trigonal O2 Sn1 in P3_221 by r²SCAN => cell parameter a 5.256 angstrom, cell parameter along the c axis 6.245 angstrom, mass density 5.025 g/cm3, mean nearest-neighbour distance 1.950 angstrom, closest interatomic contact involving tin 1.950 angstrom [measured: O2 Sn1 (cassiterite, P42/mnm): density 7.02 g/cm³]
trigonal Mg1 Ni2 O3 in P-3m1, under biaxial strain of -1% in the (0001) plane by PBEsol (remark: doubtful: the gap is so narrow that the bands may be inverted) => electron effective mass m* 1.05 m0
orthorhombic Au1 Eu1 In4 in Cmcm by PBE+U => enthalpy of formation -0.39 eV/atom
trigonal Mo1 Te4 W1 in P-3m1, under biaxial strain of +1.5% in the (0001) plane by LDA (VWN) => theoretical lowest direct band-gap energy E_dir 0.801 eV
orthorhombic OsB2 in Pmmn by WC => DOS within ~0.4 eV of EF 0.221 states/eV per atom
cubic Br6 Ca1 Cs2 Zn1 in Fm-3m by PET-OMat-S+D3(BJ) (machine-learned potential) => shear modulus (VRH average) 12.47 GPa, Hill-averaged Young's modulus 32.34 GPa
monoclinic Mo4 S3 Se5 in Cm, under uniaxial strain of -1% in the [010] direction by LDA => harmonic average of the effective mass of holes over crystal directions 0.924 m0, E_strain 1.152 meV/atom, tension-positive uniaxial stress -2.004 GPa
orthorhombic Se1 Sn2 Te1 in Amm2, under biaxial strain of -1.5% in the (001) plane by PBE0 => theoretical bandgap 0.64 eV
monoclinic Bi2 Mg1 O6 Sn1 in Cm, with the lattice vectors of MnBi2SnO6 by HSE06 => theoretical bandgap 3.76 eV
tetragonal Co1 F2 in P4_2/mnm by HSE06 => magnetic moment 0.00 μ_B/atom
orthorhombic Al1 Ga1 N3 Y1 in Imm2 by PBEsol => enthalpy of formation -0.98 eV/atom
monoclinic Al2 Cu1 Rh1 in C2/m by PBEsol => volume 13.5 Å³/atom
trigonal N2 V1 W1 in P-3m1 by PET-OMat-S (machine-learned potential) => shear modulus (VRH average) 232.5 GPa, Hill-averaged Young's modulus 571.0 GPa, c11 571.8 GPa, c12 203.9 GPa, c13 210.0 GPa, c33 787.6 GPa
hexagonal P1 Zn1 Zr1 in P-62m by PBE => DOS within ~0.2 eV of EF 0.574 states/eV per atom
tetragonal Ba2 O6 Ti1 Zr1 in P4/mmm, under biaxial strain of +0.5% in the (100) plane by PET-MAD-S 1.6 (machine-learned potential) (remark: without LO-TO splitting) => highest optical phonon frequency at Γ 673 cm⁻¹
hexagonal Ni3 Sb1 in P6_3/mmc by LDA => volume 12.2 Å³/atom [measured: Ni3 Sb1 (Pmmn): volume 13.02 Å³/atom (diffraction)]
tetragonal Al1 Cu2 In1 Te4 in I-4, under uniaxial strain of +1.2% in the [110] direction by LDA => electron effective mass m* 0.05 m0
Al2AsSb in P-4m2 by SCAN => volume 25.9 Å³/atom
Cl2 P1 Sb1 Sn2, nanosheet by PBEsol (remark: doubtful) => ionization potential (IP) 5.12 eV
trigonal Cd2 Hg2 S3 Se1 in P3m1 by MACE-MPA-0 (machine-learned potential) (remark: without LO-TO splitting) => highest optical phonon frequency at Γ 264 cm⁻¹
trigonal Ge1 Si2 in P-3m1, under uniaxial strain of -1.2% in the [1-100] direction by PBEsol => cell parameter a 3.863 angstrom, cell parameter along the c axis 9.540 angstrom, mass density 3.443 g/cm3, mean nearest-neighbour distance 2.358 angstrom, shortest Ge nearest-neighbour distance 2.375 angstrom, maximum distance from Ge to its first-shell neighbors 2.452 angstrom
hexagonal La1 Zn2 in P6/mmm, at p = 3 GPa by CHGNet 0.3.0 (machine-learned potential) (remark: doubtful: it relaxed to a cell whose proportions differ from the given one's by over 8%) => volume 22.1 Å³/atom [measured: La1 Zn2 (Imma) at ambient pressure: volume 23.00 Å³/atom (diffraction)]
CuO in P63/mmc, at 1 GPa by LDA (remark: doubtful: it relaxed to a cell whose proportions differ from the given one's by over 8%) => volume 11.0 Å³/atom [measured: CuO (C2/c) at ambient pressure: volume 10.13 Å³/atom (diffraction)]
NbW3S4Se4 in Pm by GFN1-xTB (tight binding) (remark: without LO-TO splitting) => highest optical phonon frequency at Γ 399 cm⁻¹
trigonal Al1 In1 N2 in P3m1 by HSE06@PBE => theoretical bandgap 1.30 eV [measured: Al0.5In0.5N (alloy, wurtzite, P63mc): optical gap 2.56 eV (film, sputtered on sapphire, degenerate n-type 10^20-10^21 cm-3, Burstein-Moss shifted)]
tetragonal C1 Si3 in P-4m2 by LDA => volume 14.3 Å³/atom
tetrataenite (NiFe), under biaxial strain of +0.5% in the (001) plane by r²SCAN => DOS within ~0.2 eV of EF 0.630 states/eV per atom, average electron speed at the Fermi level 4.820 10⁵ m/s, DOS spin polarization near EF -53.52 %, highest spin moment of any atom 2.923 μ_B, E_strain 0.150 meV/atom, avg. in-plane stress (+ = tension) 1.045 GPa [measured: unstrained Fe0.5Ni0.5 (alloy, Fm-3m): ordered moment 2.54 μB (single crystal, for Fe, 300 K, disordered, neutron scattering)]
Ba2FeNbO6 in P4/mmm, +1.5% biaxial strain in the (001) plane by PBEsol => cell parameter a 4.053 angstrom, cell parameter along the c axis 8.141 angstrom, mass density 6.450 g/cm3, mean nearest-neighbour distance 2.150 angstrom, shortest O nearest-neighbour distance 1.950 angstrom, maximum distance from O to its first-shell neighbors 2.121 angstrom
SiWO5 in I4mm, at 6 GPa by PBE => volume 14.5 Å³/atom
CSi2O6 in C222 by PBE => theoretical bandgap 5.90 eV
monoclinic Co6 Cu1 Rh1 Ta4 in Cm, under biaxial strain of -0.8% in the (100) plane by PBEsol => magnetic moment 0.19 μ_B/atom
tetragonal Hf1 O9 Sn2 Sr3 in P4/mmm by PBE => theoretical bandgap 2.09 eV